LiScIrSb (F-43m) by hybrid DFT (HSE06) => calculated E_g 1.40 eV
Mg2HgZn2Se5 (R3m), (11-20) slab, 8.3 Å film by hybrid DFT (HSE06) => ionization energy 6.32 eV
24R-SiC (R3m), Cu substituting for Si (site 5 of 8), 3.12% Cu by DFT (r2SCAN) => lattice parameter along the a axis 3.082 Å, cell parameter along the c axis 60.56 Å, average distance from the dopant site to its 4 nearest neighbors 2.003 Å, ΔV/V (per-atom volumes) 0.419 %
Zr2Ti3Ge4 (P21/c), (010) slab, 3.4 Å film by hybrid DFT (HSE06) (remark: doubtful: it includes the strain energy of another functional's geometry) => surface energy σ 2.18 J m-2
Zr2Ni3Sn2 (R3m), neutral point defect V_Sn (7-fold site), 28-atom cell by DFT (r2SCAN) => mean outward relaxation of the nearest neighbours around the defect -0.515 Å, maximum host-atom displacement Δr_max 1.244 Å
monoclinic KO3Cl by AM05 => calculated E_g 5.44 eV [experimental value: band gap = 8.0 eV (reflection and photoemission yield spectra)]
AlB2-type hafnium diboride (P6/mmm), point defect Cr_Hf, 25% Cr by PBEsol+DMFT => largest screened d-shell local moment in the paramagnetic phase 0.968 Bohr magnetons, largest instantaneous d-electron local moment 2.186 Bohr magnetons
TiNi2Si6 (P-3m1), (10-10) surface, 9.6 Å film by hybrid DFT (HSE06) => calculated E_g 0.00 eV
MgSn3PbSe5 (Cm) by r2SCAN+rVV10 (remark: doubtful: it includes the strain energy of another functional's geometry) => enthalpy of formation -0.67 eV/atom
CoPt5Ni4 (P4/mmm) by DFT-LDA => average DOS within approximately ±0.4 eV of the Fermi level 1.552 states/eV per atom, degree of spin polarisation around E_F -25.01 %, maximum site-projected spin moment 1.783 Bohr magnetons
PtPdCu2 (Fm-3m), (110) slab, 10.5 Å film by DFT (PBEsol) => surface energy σ 1.83 J m-2
BaZn2Sb2 (P4/nmm), (100) slab, 12.6 Å film by hybrid DFT (HSE06) => calculated E_g 0.00 eV
VIr2Al8 (Immm), (001) slab, 16.6 Å film by DFT (r2SCAN) => calculated E_g 0.00 eV
BeHg3Se2Te2 (Pmm2), neutral point defect Hg_Te (next to 4 Hg), 32-atom cell by hybrid DFT (HSE06) => calculated largest energy gap near the Fermi level 0.926 eV, calculated HOMO-LUMO energy gap ΔE_HL 0.926 eV
Hf2TaMoSi2 (Pmc21), neutral Mo-on-Hf antisite (9-fold site), 24-atom cell by DFT (PBEsol) => average DOS within approximately ±0.4 eV of the Fermi level 0.383 states/eV per atom
silver aluminum sulfide (AgAlS2) (Pna21), (010) slab, 3.9 Å film by DFT (PBEsol) => surface energy σ 0.45 J m-2
Sr2RuPt3Ge4 (P-4m2), neutral point defect Pt_i, 30-atom cell, from the pure elements by hybrid DFT (HSE06) (remark: doubtful: it includes the strain energy of another functional's geometry) => E_f 1.24 eV
ZnIn2 (Fm-3m) by DFT-LDA (remark: doubtful) => average DOS within approximately ±0.4 eV of the Fermi level 0.324 states/eV per atom
Hf6C5 (R-3m), Ti substituting for Hf (site 2 of 3), 1 in 18 by hybrid DFT (HSE06) => average DOS within approximately ±0.4 eV of the Fermi level 0.314 states/eV per atom
LiY3 (P63/mmc) by WC (remark: doubtful: it includes the strain energy of another functional's geometry) => enthalpy of formation 0.19 eV/atom
K2MnSe2 (Ibam), neutral point defect V_K, 30-atom cell by DFT (r2SCAN) (remark: not the ground state) => net spin magnetisation per cell 29 Bohr magnetons, maximum site-projected spin moment 4.393 Bohr magnetons
YFeCrSi2 (I-4m2) by WC => magnetic moment 0.59 μB per atom
Ta2Sn3Se10 (P-3m1) by HSE03 => average DOS within approximately ±0.4 eV of the Fermi level 0.250 states/eV per atom
trirutile-type nickel antimonate, (100) slab, 9.3 Å film by DFT (PBEsol) => electron affinity 6.49 eV
Ca2Ir2Ni (Immm) by DFT (r2SCAN) => V/N 19.8 Å³ per atom
MgLaCu2Al (I-4m2) by HISS => average DOS within approximately ±0.4 eV of the Fermi level 0.608 states/eV per atom
Cd5S2Se2Te (Cm), point defect I_Te, 1 in 4 by hybrid DFT (HSE06) (remark: doubtful) => ΔE_sub 0.82 eV
FePdAl2 (P4/mmm) by SevenNet-l3i5 (machine-learned potential) => elastic stiffness c44 94.55 GPa, ν (Hill average) 0.348, polycrystalline longitudinal sound velocity 6.918 km s⁻¹, speed of sound (shear waves, polycrystal) 3.344 km s⁻¹, Debye temperature Θ_D from the average sound velocity 476.3 K
stannite-type copper zinc germanium sulfide, point defect Nb_Zn, 1 in 5 by DFT (r2SCAN) => ΔE_sub 1.49 eV
ordered Mn2Ga0.5Al2.5 (C2/m), (100) slab, 5.9 Å film by r2SCAN+rVV10 => magnetic moment 1.48 μB per atom
CaMnF6 (C2/m), (010) slab, 5.7 Å film by DFT-LDA => electron affinity 5.95 eV
SrHgPb (P63mc), (11-20) slab, 7.5 Å film by hybrid DFT (HSE06) => calculated E_g 0.28 eV